DFT results

Q: What does PBE+D3(BJ) give for Sn4S4Se3Te [P3m1]?
A: The unit-cell parameter a is 3.766 Å, the c-axis length is 23.92 Å, the D_calc is 5.468 g/cm^3, the ⟨dNN⟩ is 2.669 Å and the mean Sn–neighbor distance (6 nearest neighbors) is 2.686 Å.

Q: What does DFT-PBEsol give for orthorhombic RbAuTe [Pmma, orthorhombic]?
A: The unit-cell parameter a is 5.745 Å, the b lattice parameter is 5.138 Å, the c-axis length is 7.215 Å, the D_calc is 6.394 g/cm^3, the ⟨dNN⟩ is 2.947 Å and the mean Rb–neighbor distance (12 nearest neighbors) is 3.837 Å.
When it is measured, a = 5.936, b = 5.078, c = 7.205 Å (diffraction, on the paper's own axes).

Task: estimate the HSE06@PBE result for a 2D sheet of WSeTe (bilayer, 180° twist, Te above a hollow site) (remark: doubtful).
Answer: E_vac − E_VBM 5.43 eV

Q: What does DFT-PBE give for orthorhombic TaWSiGe [Pmm2, orthorhombic] (m/n superlattice, m = 1, n = 1)?
A: The computed band-gap energy is 0.00 eV.

Task: estimate the DFT-PBE result for orthorhombic MnWSi2 [Amm2, orthorhombic].
Answer: computed band-gap energy 0.00 eV

Task: estimate the DFT-PBE result for cubic WNbMo2 [Fm-3m, cubic].
Answer: near-Fermi-level density of states (DOS, window half-width ≈ 0.4 eV) 0.500 states/eV per atom

Task: estimate the DFT-r2SCAN result for monoclinic Pd2CoNiGe2Si2 [Pm, monoclinic] (m/n superlattice, m = 2, n = 2).
Answer: computed band-gap energy 0.00 eV

Q: What does MACE-MPA-0+D3(BJ) (machine-learned potential) give for tetragonal Sr2Ca2As2O [I4/mmm, tetragonal] (m/n superlattice, m = 1, n = 1)?
A: The E_f is -1.65 eV atom⁻¹.